## MgZn₄O₅ (I-4)
MACE-MPA-0 (machine-learned potential) results
C44: 66.10 GPa

## Ga₃InSb₄ (R3m)
MACE-MPA-0 (machine-learned potential) results
C44: 19.78 GPa

## BaSrHfSnO₆ (P4₂/mmc)
MACE-MPA-0 (machine-learned potential) results
C44: 83.13 GPa

## face-centered cubic ruthenium
r2SCAN meta-GGA results
C44: 259.0 GPa
Hill-averaged Poisson ratio: 0.255
longitudinal wave velocity of the polycrystalline aggregate: 6.920 km/s
transverse elastic wave velocity in the polycrystal: 3.969 km/s
elastic Debye temperature θ_D: 550.5 K
experimental value: Ru (P63/mmc): Poisson's ratio = 0.245 (single crystal, Hill average of measured single-crystal constants), longitudinal speed of sound = 6728 m/s (polycrystal, 293 K), Debye temperature = 555 K (compiled low-temperature limit); Ru (hcp, P63/mmc): transverse speed of sound = 3740 m/s

## Al₃Sb (I4/mmm)
PBE+D3(BJ) results
C44: 5.50 GPa

## NiAg₂Cu₄ (I4mm)
PET-OMat-S (machine-learned potential) results
C44: 65.20 GPa

## Ba2ScTaO6 (P4/mmm)
MACE-MPA-0 (machine-learned potential) results
C44: 87.29 GPa

## HfWN₂ (P3m1)
PET-OMat-S (machine-learned potential) results
C44: 13.48 GPa
Hill-averaged Poisson ratio: 0.441
longitudinal wave velocity of the polycrystalline aggregate: 4.449 km/s
transverse elastic wave velocity in the polycrystal: 1.446 km/s
elastic Debye temperature θ_D: 205.9 K

## PbCdTe₂ (R-3m)
DFT (PBEsol) results
C44: 25.31 GPa
Hill-averaged Poisson ratio: 0.323
longitudinal wave velocity of the polycrystalline aggregate: 3.111 km/s
transverse elastic wave velocity in the polycrystal: 1.591 km/s
elastic Debye temperature θ_D: 170.6 K

## Li₁₈Ga₅Si₃ (P3m1)
PET-OMat-S (machine-learned potential) results
C44: 15.55 GPa
Hill-averaged Poisson ratio: 0.236
longitudinal wave velocity of the polycrystalline aggregate: 5.028 km/s
transverse elastic wave velocity in the polycrystal: 2.955 km/s
elastic Debye temperature θ_D: 388.8 K

## Nb6CN2 (P312)
SevenNet-0 (machine-learned potential) results
C44: 73.43 GPa
Hill-averaged Poisson ratio: 0.381
longitudinal wave velocity of the polycrystalline aggregate: 6.774 km/s
transverse elastic wave velocity in the polycrystal: 2.974 km/s
elastic Debye temperature θ_D: 414.9 K

## PbCrO₃ (Pm-3m)
DFT (PBE) results
remark: not the ground state
C44: 100.4 GPa
maximum local spin moment: 1.940 μ_B
Hill-averaged Poisson ratio: 0.372
experimental value: ordered moment = 2.2 μB (cubic perovskite, powder, for Cr, neutron diffraction)

## Zr₃Si₃N₈ (R-3m)
PET-MAD-S 1.6 (machine-learned potential) results
C44: 110.7 GPa
Hill-averaged Poisson ratio: 0.293
longitudinal wave velocity of the polycrystalline aggregate: 8.954 km/s
transverse elastic wave velocity in the polycrystal: 4.845 km/s
elastic Debye temperature θ_D: 722.6 K

## VNbN (P3m1)
MACE-MPA-0 (machine-learned potential) results
C44: 28.84 GPa
Hill-averaged Poisson ratio: 0.405
longitudinal wave velocity of the polycrystalline aggregate: 6.401 km/s
transverse elastic wave velocity in the polycrystal: 2.555 km/s
elastic Debye temperature θ_D: 375.9 K

## wurtzite zinc sulphide
MACE-MPA-0+D3(BJ) (machine-learned potential) results
C44: 24.67 GPa
Hill-averaged Poisson ratio: 0.327
longitudinal wave velocity of the polycrystalline aggregate: 5.340 km/s
transverse elastic wave velocity in the polycrystal: 2.709 km/s
elastic Debye temperature θ_D: 335.6 K
experimental value: C44 = 28.6 GPa, Poisson's ratio = 0.31 (single crystal); ZnS (phase not stated): Debye temperature = 336 K; ZnS (sphalerite, F-43m): longitudinal speed of sound = 5.36 km/s, transverse speed of sound = 2.56 km/s

## In₃GaSe₂S₂ (P3m1)
PET-OMat-S+D3(BJ) (machine-learned potential) results
C44: 8.07 GPa